Calculated properties

Crystal  Space group  Method  Mean atomic volume [Å³/atom]  experiment
Y4InSe3  #139  PBEsol  24.5  -
Rb2CuAuO4  Amm2  HSE06  21.1  -
KNa2H3Cl6  #12  PBEsol  25.1  -
La8Ge3Se5  #166  PBEsol  28.3  -
Nb5Mo  #65  PBEsol  17.0  -
Ca2CdSb2  #36  HSE06  30.0  Ca2CdSb2 (Pnma): volume = 29.25 Å³/atom (120 K, diffraction)
Sn3Si4C3  Cm  PET-MAD-S 1.6 (machine-learned potential)  16.5  -
Sn2HgO2Cl2  #12  r2SCAN  22.3  -
SrCaIn2Al2Se8  #89  PBEsol  26.9  -
CaLaZn  #107  r2SCAN  30.6  -
Nb4MnFe5Al2  #38  PBEsol  13.3  -
Hf2Au2In  #136  PBEsol  19.5  -
Pt5Au4  #139  r2SCAN  16.2  -
Sc2ZrNiCu2Ga3  #38  HSE06  16.0  -
Si2GeO6  #8  r2SCAN  8.7  -
Ca2Sn2SeS3  I4/mmm  HSE06  24.6  -
Ba3Y4O9  #146  SevenNet-l3i5 (machine-learned potential)  17.6  -
ZnHgSSe  #9  HSE12s  24.3  -
BaSrO2  #187  PBEsol  18.2  -
Y3Ag2In  #123  PET-OMAD-S (machine-learned potential)  23.8  -
KRb3Cd2Cl4Br4  #38  MS1  34.1  -
SrCaRu2Pb4O12  #2  PBEsol  13.9  -
FeNi2  #189  PET-OMat-S (machine-learned potential)  11.2  -
ScPdAuAg  #119  r²SCAN+D3(BJ)  16.7  -
C40 vanadium disilicide  -  r²SCAN+D3(BJ)  12.3  volume = 12.82 Å³/atom (diffraction)
FeCu2Al4  #139  r2SCAN  13.7  -
Mg5Hf3  #123  r2SCAN  22.1  -
Ru6Pt  C2/m  PBEsol  13.6  -
NbMo4Cr  #123  r²SCAN+rVV10  15.2  -
Mg5CdSe6  #12  MACE-MPA-0 (machine-learned potential)  21.4  -
LuPtAl  #62  r2SCAN  18.7  -
Pb2CdSnTe4  P4mm  r2SCAN  32.7  -